Calculations on CsH4MgRb (No. 63) with DFT-PBEsol yield a lowest optical phonon at the zone centre (negative if imaginary) of 62.91 cm⁻¹.
With DFT-r2SCAN, we obtain for Cs3FO4 (No. 139) a volume of 24.3 Å³/atom.
Calculations on In2N6Sc3Y (No. 38) (-3.6% biaxial strain in the (001) plane) with DFT-r2SCAN yield a calculated smallest direct gap of 1.298 eV.
With DFT-r2SCAN, we obtain for Cu4GeSnTe6 (No. 8) (-0.5% uniaxial strain along [010]) a lattice constant a of 7.411 Å, a lattice constant b of 12.76 Å, a lattice constant c of 7.410 Å, a density of 6.052 g/cm³, a mean distance to the nearest neighbour of 2.583 Å and a shortest distance from Sn to its first shell of neighbours of 2.763 Å.
Calculations on HfN5Ta2Ti2 (No. 166) (on the lattice of HfTi2Mo2N5) with AM05+SOC (remark: doubtful) yield a density of states within about 0.2 eV of the Fermi level of 0.366 states/eV per atom.
With DFT-PBEsol, we obtain for Ba2Mn3O5 (No. 71) a volume of 14.2 Å³/atom.
With DFT-r2SCAN, we obtain for Al3N4Sc (No. 160) (-0.75% biaxial strain in the (11-20) plane) a calculated band gap of 3.48 eV.
With DFT-HSE06, we obtain for Ca3Ti2O7 (I4/mmm) a calculated band gap of 3.40 eV. In experiments on Ca3Ti2O7 (Cmc21), the band gap is 3.94 eV (single crystal, 300 K, optical absorption).